Computed values

orthorhombic ordered Hf$_{0.5}$Zr$_{0.5}$SiO$_4$ (space group No. 21), under uniaxial strain of +0.5% in the [100] direction by PET-OMAD-S (machine-learned potential) → lowest zone-centre optic mode frequency (negative when imaginary) 103.4 cm^-1
tetragonal FePd$_3$Ni$_3$Al intermetallic (space group No. 115) by EAM (force field) → single-crystal elastic constant C44 62.41 GPa
Hf5NbC6 (space group C2/m), +2% biaxial strain in the (001) plane by MACE-MPA-0 (machine-learned potential) → average volume per atom 12.7 Å3/atom
tetragonal ordered Ge$_{0.75}$Sn$_{0.25}$ (space group No. 115), -1% isotropic strain within the (100) plane by LDA → density of states within about 0.2 eV of the Fermi energy 0.053 states/eV per atom, E(ε) − E(0) 1.979 meV atom⁻¹, direction-averaged in-plane stress σ$_{ip}$ (positive for tension) -1.298 GPa
trigonal Ga$_3$Ni$_2$ intermetallic (space group No. 164) by PBE → density of states within about 0.2 eV of the Fermi energy 0.289 states/eV per atom, isotropically averaged Drude plasma energy 5.292 eV, Drude plasma frequency for light polarized in the basal plane 5.684 eV, ω$_p$ ∥ c 4.406 eV, mean ρ$_0$ × λ over crystal directions 13.39 10⁻¹⁶ Ω m², ρλ perpendicular to the c-axis 11.78 10⁻¹⁶ Ω m²
monoclinic MnVAs$_2$Br$_2$ (space group No. 6), under 1 GPa pressure by PBEsol → net magnetic moment μ 0.64 μB/atom
hexagonal NbWS$_4$ (niobium tungsten sulfide) (space group No. 187), +4.5% isotropic strain within the (0001) plane by vdW-DF2 → density of states within about 0.2 eV of the Fermi energy 0.603 states/eV per atom, E(ε) − E(0) 53.57 meV atom⁻¹, direction-averaged in-plane stress σ$_{ip}$ (positive for tension) 8.444 GPa
orthorhombic RuNbO$_4$ (ruthenium niobium oxide) (space group No. 65) by PBE → density of states within about 0.2 eV of the Fermi energy 0.665 states/eV per atom, electron spin polarization in an energy window around E$_F$ -18.61 %, maximum local spin moment 0.226 μB
orthorhombic FeCo$_3$ intermetallic (space group No. 65), +2.4% isotropic strain within the (001) plane by revTPSS → density of states within about 0.2 eV of the Fermi energy 0.897 states/eV per atom, average Fermi velocity 3.251 10⁵ m/s, electron spin polarization in an energy window around E$_F$ -66.81 %, maximum local spin moment 2.556 μB
orthorhombic TaNbCrN$_3$ (tantalum niobium chromium nitride) (space group No. 44) by MS2 → net magnetic moment μ 0.43 μB/atom
LiCuInS3 (space group Imm2), at 4.5 GPa by PBE → maximum first-shell bond length around copper 2.311 Å, volumetric strain -7.128 %
orthorhombic Nb$_2$CuAl intermetallic (space group No. 47) by r2SCAN → density of states within about 0.2 eV of the Fermi energy 0.562 states/eV per atom, average Fermi velocity 4.096 10⁵ m/s
tetragonal Fe (space group No. 139), under uniaxial strain of +1.2% in the [001] direction by PBE → average strain perpendicular to the loading direction -0.197 %
orthorhombic ordered Si$_{0.5}$Ge$_{0.5}$O$_2$ (space group No. 65) by MACE-MPA-0 (machine-learned potential) → average volume per atom 8.9 Å3/atom
monoclinic BaPbZr$_2$O$_6$ (barium lead zirconium oxide) (space group No. 8) by mBJ → average electron effective mass 0.81 m0
trigonal HfTiSO (space group No. 156) by SCAN → average volume per atom 13.2 Å3/atom
WTeO6 (space group P21/c) by PBEsol → average volume per atom 12.3 Å3/atom
trigonal ordered In$_{0.5}$Ga$_{0.5}$Sb (space group No. 156), under 4.5 GPa pressure by PBEsol → average volume per atom 29.1 Å3/atom
delta-NbN by r2SCAN → density of states within about 0.2 eV of the Fermi energy 0.427 states/eV per atom, average Fermi velocity 8.954 10⁵ m/s
cubic PdSb (palladium antimonide) (space group No. 216) by RPBE → theoretical band gap 0.00 eV; vs experiment: PdSb (B8_1, P63/mmc): band gap 0 eV (a metal, no gap)
α-Ga, -3% isotropic strain within the (001) plane by PBEsol → density of states within about 0.2 eV of the Fermi energy 0.207 states/eV per atom, E(ε) − E(0) 13.85 meV atom⁻¹, direction-averaged in-plane stress σ$_{ip}$ (positive for tension) -3.927 GPa
In2GaAlAs4 (space group Cm) by PBEsol (remark: doubtful: the gap is so narrow that the bands may be crossed or inverted) → theoretical direct band gap 0.113 eV
cubic Ru$_2$FePb intermetallic (space group No. 225) by PBE → lowest zone-centre optic mode frequency (negative when imaginary) 159.9 cm^-1
TiNb3Ru4 (space group P4/mmm), -3.6% biaxial strain in the (001) plane by AM05 → density of states within about 0.2 eV of the Fermi energy 1.014 states/eV per atom
Pb2HfTiO6 (space group Amm2) by SevenNet-l3i5 (machine-learned potential) → VRH shear modulus G 41.83 GPa, E$_{Hill}$ 111.7 GPa, Hill-averaged Poisson ratio 0.335, longitudinal sound speed in the polycrystalline material 4.389 km s⁻¹, polycrystalline transverse sound velocity 2.184 km s⁻¹, Debye characteristic temperature from elastic data 303.1 K
tetragonal WO3 (space group P4/ncc), +1.5% biaxial strain in the (100) plane by PBE → average volume per atom 14.6 Å3/atom; vs experiment: unstrained WO3 (P4/ncc): volume 13.74 Å³/atom (diffraction)
trigonal Cd$_2$ZnF$_6$ (cadmium zinc fluoride) (space group No. 164) by rSCAN → heat of formation -2.49 eV/atom
trigonal ordered Hg$_{0.5}$Zn$_{0.5}$S$_{0.5}$Te$_{0.5}$ (space group No. 156) by PBEsol → a-axis lattice constant 4.222 Å, unit cell dimension c 6.888 Å, calculated density 6.647 g/cm3, average distance from each atom to its closest neighbor 2.454 Å
In3ScN4 (space group R3m) by HSE06 → theoretical band gap 1.34 eV
LaPd3Se4 (space group Pm-3n), +1.5% biaxial strain in the (110) plane by PBE → theoretical band gap 0.00 eV
trigonal CdPbSSe (space group No. 156) by HSE06@PBE → theoretical direct band gap 1.947 eV
orthorhombic LuVCd intermetallic (space group No. 42) by revPBE → net magnetic moment μ 0.00 μB/atom